DFT results

compound  symmetry  system  theory  remark  result  expt.
L12 Pt3Sc  -  -  r2SCAN+rVV10  -  volume 15.7 Å³ per atom  volume 15.50 Å³/atom (diffraction)
cubic BiLi3  -  -  GW (G0W0 from PBE)  -  theoretical smallest direct gap 1.761 eV  -
HfNbO4  P21/m  -  DFT-PBEsol  doubtful: it includes the strain energy of another functional's geometry  formation energy -3.00 eV per atom  -
A-Gd2O3  -  -2% uniaxial strain along [11-20]  MACE-MPA-0+D3(BJ) (machine-learned potential)  -  volume 14.1 Å³ per atom  unstrained Gd2O3 (Ia-3): volume 15.80 Å³/atom (293 K, diffraction)